PbSnSe₂ (space group R3̄m, rhombohedral); PET-OMat-S (machine-learned potential); shear modulus (VRH average) 23.01 GPa; E_Hill 59.16 GPa; elastic stiffness coefficient c11 74.90 GPa; elastic stiffness coefficient c12 24.64 GPa; elastic stiffness coefficient c13 37.74 GPa; elastic stiffness coefficient c33 63.68 GPa
La₅Fe₂Al₃ (space group Cmcm, orthorhombic); DFT (PBE); volume per atom 25.8 A^3/atom
Sc3InAl2N6 (space group Cm), -1.5% biaxial strain in the (001) plane; SevenNet-l3i5 (machine-learned potential); strain energy E_s 6.582 meV per atom; mean biaxial stress (tension positive) -6.657 GPa
beta-cobalt; DFT (PBEsol); theoretical density 9.400 g/cm^3; mean distance to the closest neighbouring atom 2.451 Å; cell parameter a 3.466 Å; Co-site bond length averaged over the 12 nearest neighbours 2.451 Å [observed: density 8.7 g/cm³ (α, fcc, high-temperature phase), a = 3.561 Å (cubic)]
rock salt germanium selenide (space group Fm3̄m, cubic); PET-MAD-S 1.6 (machine-learned potential); bulk modulus B_0 58 GPa [observed: GeSe (Pnma): bulk modulus 37.9 GPa]
rutile VO2 (space group P42/mnm); BLYP; magnetic moment 0.33 μB/atom
SbSe₂ (space group C2/c, monoclinic); DFT (PBEsol); computed energy band gap 0.23 eV
1T-HfS2 (space group P-3m1), +2% biaxial strain in the (0001) plane; PBE+D3(BJ); computed energy band gap 0.97 eV [observed: unstrained HfS2 (1T layered, P-3m1): band gap 2.0 eV]
Sr₂HfZrO₆ (space group P4/mmm, tetragonal); HSE03; computed direct gap E_g,dir 5.117 eV
NaLiTaNbO₆ (space group R3, rhombohedral), +2.4% uniaxial strain along [0001]; DFT (PBE); cell parameter a 5.320 Å; lattice parameter c 15.65 Å; theoretical density 5.190 g/cm^3; mean distance to the closest neighbouring atom 1.972 Å; minimum first-shell distance around O 1.891 Å; largest O–ligand distance in the first coordination shell 2.164 Å
Mo3ReS4Te4 (space group Pm), +2.4% biaxial strain in the (001) plane; r²SCAN+D3(BJ); density of states N(E) averaged over approximately E_F ± 0.4 eV 0.352 states/eV per atom; strain energy E_s 14.89 meV per atom; mean biaxial stress (tension positive) 4.443 GPa
SnSi₂O₆ (space group C2, monoclinic), +2.4% biaxial strain in the (010) plane, other dimensions held; HSEsol; computed direct gap E_g,dir 5.113 eV
Sr₂PbSnF₈ (space group P4mm, tetragonal); PBE+D3 (remark: doubtful: it includes the strain energy of another functional's geometry); enthalpy of formation -3.09 eV per atom
L21 TiCo₂Sn; DFT (PBE); magnetic moment 0.50 μB/atom [observed: saturation moment per atom 0.49 μB]
CaSe₂ (space group I4/mmm, tetragonal), +2% uniaxial strain along [001]; r²SCAN+rVV10; volume per atom 26.9 A^3/atom
Na₃Ag₂F₅ (space group I4/mmm, tetragonal); DFT (PBE); computed energy band gap 0.34 eV
3R-molybdenum disulphide (space group R3m, rhombohedral), at 0.5 GPa; GW (G0W0 from PBE); computed energy band gap 1.09 eV
Bi (bismuth) (space group P6₃/mmc, hexagonal); DFT (PBE); volume per atom 31.7 A^3/atom [observed: Bi (R-3m): volume 35.38 Å³/atom (diffraction)]
TiVO₄ (space group Pmn2₁, orthorhombic); PBE+U; magnetic moment 0.17 μB/atom
HfP (hafnium phosphide) (space group Fm3̄m, cubic); DFT (PBE); volume per atom 17.9 A^3/atom
alpha-mercuric iodide; GW (G0W0 from PBE); computed energy band gap 2.02 eV [observed: band gap 2.1 eV (tetragonal (red), single crystal)]
YSc₄N₅ (space group I4/m, tetragonal); DFT (PBE); volume per atom 12.2 A^3/atom
ScFePd (space group Imma, orthorhombic); DFT (PBE); cell parameter a 4.896 Å; length of lattice vector b 5.354 Å; lattice parameter c 7.381 Å; theoretical density 7.112 g/cm^3; mean distance to the closest neighbouring atom 2.653 Å
Ga₂ZnSnO₆ (space group P6̄m2, hexagonal); DFT (PBEsol); enthalpy of formation -1.44 eV per atom
BiTe (bismuth monotelluride) (space group R3̄m, rhombohedral); MACE-MPA-0 (machine-learned potential) (remark: doubtful: it relaxed to a cell whose proportions differ from the given one's by over 8%); volume per atom 34.3 A^3/atom [observed: BiTe (P-3m1): volume 33.94 Å³/atom (diffraction)]
In₅GaN₆ (space group Pmm2, orthorhombic), +3% biaxial strain in the (001) plane; DFT (PBEsol); computed energy band gap 0.00 eV
BaSrZrTiO₆ (space group Pmm2, orthorhombic), +1.5% biaxial strain in the (001) plane; r2SCAN meta-GGA (remark: doubtful); average electron effective mass 1.81 m_0
tetragonal PTO (space group P4mm, tetragonal), -0.75% biaxial strain in the (100) plane; DFT (PBEsol) (remark: without LO-TO splitting); highest optical phonon frequency at Γ 651 cm⁻¹ [observed: unstrained PbTiO3 (tetragonal perovskite, P4mm): highest zone-centre phonon 626.8 cm⁻¹ (ceramic, 300 K, unpolarised Raman)]
zinc blende Si₀.₅Ge₀.₅ (space group F4̄3m, cubic); DFT (PBE); enthalpy of formation 0.02 eV per atom
YNi2B2Si (space group I4/mmm); rSCAN (remark: doubtful: it includes the strain energy of another functional's geometry); enthalpy of formation -0.17 eV per atom
LaLuAl2O6 (space group Imm2), -1% biaxial strain in the (100) plane; DFT (PBE); average electron effective mass 0.76 m_0
InGaNAs (space group P3m1, trigonal); PBE+D3; elastic stiffness coefficient c33 174.1 GPa; elastic stiffness coefficient c44 24.77 GPa